CsMn(CN)3 (Fm-3m): calculated and measured properties

Volume. Calculations give 15.88 Å³/atom with DFT-r2SCAN. Experiment gives 18.64 Å³/atom (293 K, diffraction).